DFT results

When ZnSiN2 (space group P41212) is calculated with r2SCAN, the shear modulus G is 108 GPa and the modulus of elasticity in tension is 277 GPa.
When Y<sub>2</sub>Co<sub>3</sub>NiSi<sub>4</sub> (space group P-4m2) is calculated with r2SCAN, the formation energy per atom is -0.79 eV/atom.
We ran r2SCAN on PtTh2N2 (space group P-3m1) and found that its formation energy per atom is -1.65 eV/atom.
When La2Mo2O9 (space group Cmc21) is calculated with r2SCAN+U, the net spin moment is 0.00 μB per atom.
When Na<sub>4</sub>CuSc<sub>2</sub>In<sub>3</sub>ZrS<sub>12</sub> (space group C2/m) is calculated with r2SCAN+rVV10, the atomic volume is 20.5 A^3/atom.
We ran a learned potential, on a structure that it relaxed and DFT didn't on V<sub>3</sub>B<sub>7</sub> (space group C2/m) (partner: Ru(0001), face: (0 0 1)) and found that its MLIP work of adhesion W<sub>ad</sub> with Ru(0001) (MLIP-relaxed structure, no DFT relaxation) is 5.19 J/m².
When Tl<sub>2</sub>Sc<sub>4</sub>O<sub>7</sub> (space group C2/m) is calculated with r2SCAN+rVV10, the density ρ is 6.41 g/cm³ and the cohesive energy of the solid is 6.28 eV/atom.
When the MoCoP (11-21) surface (space group P-62m) is calculated with RPBE, the RPBE-calculated nitrogen adsorption energy ΔE_N* is -1.13 eV.
We ran r2SCAN+U on VSi<sub>2</sub>O<sub>6</sub> (space group P-1) (remark: the magnetic order is undecided) and found that its net spin moment is 0.11 μB per atom.
We ran r2SCAN on kappa-Co3AlC (space group Pm-3m) and found that its B<sub>0</sub> is 224 GPa.
We ran r2SCAN+rVV10 on Na<sub>2</sub>SbOF<sub>5</sub> (space group Pca2<sub>1</sub>) and found that its net spin moment is 0.00 μB per atom.
When Sr<sub>3</sub>LaAlNb<sub>4</sub>SiO<sub>14</sub> (space group P2<sub>1</sub>) is calculated with r2SCAN, the formation energy per atom is -3.10 eV/atom.
When AgHfIrS<sub>4</sub> (space group Imma) is calculated with r2SCAN+rVV10, the formation energy per atom is -0.94 eV/atom.
We ran optB86b-vdW on 1T-TiS2 (space group P-3m1) and found that its formation energy per atom is -1.40 eV/atom. Experiment gives it a formation enthalpy of -407 kJ/mol (powder, thermochemical tables of Kubaschewski et al.).
When Gd<sub>7</sub>AlV<sub>8</sub>O<sub>32</sub> (space group Fmm2) is calculated with HSE06 (remark: the magnetic order is undecided), the maximum local magnetic moment is 6.88 Bohr magnetons, the magnetisation μ<sub>0M</sub> is 0.13 T and the energetic preference for ferromagnetism over the lowest-lying alternative ordering is -1 meV per magnetic atom.
When CdAl<sub>2</sub>GeAs<sub>4</sub> (space group I-4) is calculated with r2SCAN with spin-orbit coupling, the r2SCAN k-linear spin-splitting coefficient at the CBM is 0.11 eV Å, the proportion of Rashba-type spin texture at the CB edge calculated with r²SCAN is 57 %, the single-axis share of the spin texture at the conduction band minimum in r²SCAN is 67 %, the overall uniaxial spin fraction at the conduction band minimum in r²SCAN is 36 % and the valley splitting energy at the top of the valence band with the r2SCAN meta-GGA is 0.000 meV.
We ran r2SCAN on AcIrSe<sub>3</sub> (space group Pnma) and found that its formation energy per atom is -1.34 eV/atom.
When V<sub>N</sub><sup>0</sup> in distorted antiperovskite Ca<sub>3</sub>AsN is calculated with r2SCAN, the net moment change per monovacancy (ΔM<sub>vac</sub>) is 0.00 Bohr magnetons.
We ran G0W0 from r2SCAN on AlSi2B4O5N4(OH) (space group P1) and found that its calculated minimum direct gap minus fundamental gap from G0W0, excluding exciton binding is 0.76 eV.
When BaWSe<sub>4</sub> (space group Pnma) is calculated with HSE06, the calculated electronic band gap is 1.61 eV.
When Ni2TiSi2O8 (space group P21) is calculated with r2SCAN+U, the shear modulus G is 73 GPa and the modulus of elasticity in tension is 184 GPa.
We ran r2SCAN on TiHg (space group P4/nmm) (no spin) and found that its atomic volume is 18.7 A^3/atom. When TiHg (P4/mmm) is measured, the volume is 18.29 Å³/atom (diffraction).
We ran r2SCAN+rVV10 on CsSr<sub>5</sub>N<sub>10</sub> (space group Cmmm) and found that its density ρ is 4.08 g/cm³, its energy above the convex hull of competing phases is 40 meV/atom, its cohesive energy of the solid is 4.30 eV/atom and its density of states at the Fermi level is 0.15 per eV per atom.
We ran r2SCAN on CrNi<sub>14</sub>Si (space group Pmmm) (remark: the magnetic order is undecided) and found that its maximum local magnetic moment is 2.57 Bohr magnetons, its magnetisation μ<sub>0M</sub> is 0.78 T, its unsigned degree of spin polarisation at E<sub>F</sub> is 36 % and its energetic preference for ferromagnetism over the lowest-lying alternative ordering is 4 meV per magnetic atom.
When Cs<sub>4</sub>Li<sub>2</sub>MgHfAs<sub>4</sub> (space group I-42m) is calculated with HSE06, the calculated electronic band gap is 1.64 eV.
When VW<sub>3</sub>Hg (space group P4/nmm) is calculated with r2SCAN, the B<sub>0</sub> is 176 GPa.
When Ca4Zn4As2Te3Se2 (space group P-3m1) is calculated with r2SCAN+rVV10, the shear modulus G is 24 GPa and the modulus of elasticity in tension is 60 GPa.
We ran r2SCAN on V<sub>N</sub><sup>0</sup> in beta-NaFeO2-type ZnGeN<sub>2</sub> and found that its net moment change per monovacancy (ΔM<sub>vac</sub>) is 1 Bohr magnetons.
When Al<sub>5</sub>As<sub>3</sub>S<sub>3</sub> (space group P2<sub>1</sub>) is calculated with r2SCAN+rVV10, the shear modulus G is 33 GPa and the modulus of elasticity in tension is 82 GPa.
When N<sub>O</sub> in ZrSnO<sub>3</sub> (space group P2<sub>1</sub>/c) is calculated with the study of a defect (r2SCAN+rVV10, against HSE06's band edges, with one trapped carrier's self-interaction removed), the energy of formation of the defect with the Fermi energy at the gap centre, in the growth limit that favours it is 1.95 eV.
When Ti<sub>4</sub>Ru<sub>7</sub>As<sub>6</sub> (space group Im-3m) is calculated with r2SCAN, the density ρ is 8.86 g/cm³, the energy above the convex hull of competing phases is 89 meV/atom, the cohesive energy of the solid is 5.29 eV/atom and the density of states at the Fermi level is 0.63 per eV per atom.
We ran an optimally tuned hybrid (PBE-based) on Ba<sub>2</sub>TiO<sub>4</sub> (space group I4/mmm) and found that its short-range HFX fraction α<sub>SR</sub> (tuned) is 20.8 % and its mean-square spread of the Wannier orbital chosen for optimal tuning is 1.71 Å².